{"formula": "Cs₂SiF₆", "sg": "Fm-3m", "case": "under biaxial strain of +1% in the (111) plane", "xc": "GGA-PBEsol", "volume [Å³/atom]": 19.5, "experiment": "unstrained Cs2SiF6 (Fm-3m): volume = 19.52 Å³/atom (diffraction)"}